Q: What does DFT (PBEsol) give for LaScO₃ (space group P3m1)?
A: The calculated smallest direct gap is 3.766 eV.
In the lab, LaScO3 (Pnma) shows a band gap of 6.0 eV (onset of optical conductivity).